DFT results

When C5H12O4 (I-4) (at 2 GPa) is calculated with rVV10, the electron band mass is 0.82 m_0. We ran vdW-DF-cx on CsKI2O6 (Pm) (-0.75% biaxial strain in the (001) plane) and found that its electron band mass is 0.58 m_0. We ran DFT-r2SCAN on BaCdPt (P4/nmm) (+2.4% biaxial strain in the (001) plane) and found that its strain perpendicular to the (001) plane is -3.142 %. We ran DFT-PBEsol on MgCd₂Zn₂O₅ (C222) and found that its optical reflectivity at a wavelength of 589 nm is 13.80 %, its optical constant n at 589 nm is 2.056, its extinction coefficient at 589 nm is 0.449, its optical constant n at 193 nm is 1.999 and its extinction coefficient at 193 nm is 0.627. When BaPb₂P₂O₈ (R3m) is calculated with SevenNet-l3i5+D3(BJ) (machine-learned potential), the cell volume per atom is 14.3 A^3/atom. We ran SevenNet-l3i5 (machine-learned potential) on BaCaHf2O6 (Fm-3m) and found that its incompressibility is 164 GPa. We ran DFT-PBEsol on ZrFeSi (P4/nmm) (remark: without LO-TO splitting) and found that its ω_max(Γ) is 418 cm^-1. When Zr₂Ga₃ (Cmcm) is calculated with DFT-HSE06, the cell volume per atom is 18.4 A^3/atom. Experiment gives Zr2Ga3 (Fdd2) a volume of 17.85 Å³/atom (diffraction). We ran vdW-DF-cx on Cd₂Pb (Fm3̄m) (on the lattice of Mg2Pb) and found that its lowest Γ-point phonon frequency excluding acoustic modes (imaginary reported as negative) is 103.0 cm^-1. When Ti₄Zr₄CN (C2/m) is calculated with DFT-PBEsol (remark: without LO-TO splitting), the ω_max(Γ) is 682 cm^-1. We ran CHGNet 0.3.0 (machine-learned potential) on CeWO₄ (C2/c) and found that its cell volume per atom is 13.4 A^3/atom. We ran EAM (force field) on Ti₃Cu₅ (P4/mmm) (remark: doubtful: it relaxed to a cell whose proportions differ from the given one's by over 8%) and found that its polycrystalline shear modulus in the Voigt-Reuss-Hill approximation is 31.68 GPa, its Young's modulus (Voigt–Reuss–Hill average) is 86.89 GPa, its elastic constant C11 is 120.7 GPa, its elastic constant C12 is 114.1 GPa, its elastic constant C13 is 105.7 GPa and its elastic constant C33 is 121.7 GPa.